First-principles data

Calculations on CrTiN2 in P4/mmm, tetragonal (uniaxially strained by +3.6% along [001], zero transverse strain) with DFT-PBEsol yield a density of states within about 0.2 eV of the Fermi level of 0.404 states/eV per atom, a mean Fermi velocity of 4.973 10⁵ m/s, a spin polarisation near the Fermi level of 2.03 %, a largest spin moment on one atom of 2.380 μB, an energy relative to the unstrained cell of 19.72 meV/atom and a uniaxial stress, positive in tension of 18.46 GPa.
With SCAN, we obtain for TeSe2 in P43212 (+2% biaxial strain in the (110) plane) an electron effective mass of 0.28 electron masses.
Calculations on OsGe in P213, cubic with DFT-PBE yield a calculated smallest direct gap of 0.359 eV.
Calculations on W4Ag in Fmmm, orthorhombic (under biaxial strain of +2.4% in the (001) plane) with EAM (force field) yield an energy relative to the unstrained cell of 26.11 meV/atom and a mean in-plane stress, positive in tension of 10.21 GPa.
With PET-MAD-S 1.6 (machine-learned potential), we obtain for CaPbF4 in P4/mmm a volume of 15.4 Å³ per atom.
Calculations on a nanosheet of TiSnSSe3 (uniaxially strained by -2% along a shortest lattice vector) with PET-OMAD-S (machine-learned potential) yield a lowest optical phonon at the zone centre (negative if imaginary) of 50.92 cm⁻¹.
Measurements on BP (F-43m) at ambient pressure find a volume of 11.77 Å³/atom (diffraction). With PET-MAD-S 1.6 (machine-learned potential), we obtain for wurtzite boron phosphide (at 7.5 GPa) a volume of 11.2 Å³ per atom.
Calculations on Sr4Sb2O in I4/mmm, tetragonal (cell parameters taken from Sr4As2O) with DFT-PBE yield a lowest optical phonon at the zone centre (negative if imaginary) of 70.60 cm⁻¹.
Calculations on Sr2Hg4TlIn in R-3m, rhombohedral with PBE+D3 yield a volume of 27.6 Å³ per atom.
With DFT-PBE, we obtain for Mg2Pt2TlHgSi2 in P3m1, trigonal (under biaxial strain of +0.8% in the (0001) plane) a lattice constant a of 4.239 Å, a lattice constant c of 21.60 Å, a density of 8.890 g/cm³, a mean distance to the nearest neighbour of 2.683 Å, a shortest distance from Tl to its first shell of neighbours of 3.181 Å and a longest distance from Tl to its first shell of neighbours of 3.786 Å.
Calculations on CeAlSn in I41md, tetragonal (under biaxial strain of -0.8% in the (001) plane) with PET-OMat-S (machine-learned potential) yield an energy relative to the unstrained cell of 0.822 meV/atom and a mean in-plane stress, positive in tension of -0.531 GPa.
Calculations on GeZrO4 in P-4m2, tetragonal (cell parameters taken from NbZrO4) with DFT-PBE yield a mean distance to the nearest neighbour of 2.009 Å and a mean distance from the Ge site to its 4 nearest neighbours of 1.991 Å.